Simulation summary

At the r²SCAN+D3(BJ) level, ZrSe3 (P21/m) shows an a of 5.428 Å, a cell length b of 3.759 Å, a lattice parameter c of 9.479 Å, a density ρ of 5.683 g/cm³, an average nearest-neighbor distance of 2.539 Å and an angle β between the conventional lattice vectors a and c of 97.47 degrees. Experimentally, it has a = 5.415, b = 3.753 Å (monoclinic quasi-1D ZrSe3, 300 K, powder XRD, on the paper's own axes).
According to DFT-HSE06, Os6Mo2CrSi3 (Immm) has a volume of 14 Å³ per atom.
According to DFT-r2SCAN, WTi (Imma) (on the lattice of TiV) has an electron-phonon mass enhancement parameter λ of 0.586 and an electron MFP at room temperature of 4.111 nm.
At the SevenNet-0 (machine-learned potential) level, VHf3N (Pm-3m) shows a lowest optical-branch frequency at the BZ center (negative for an imaginary mode) of 77.18 cm-1.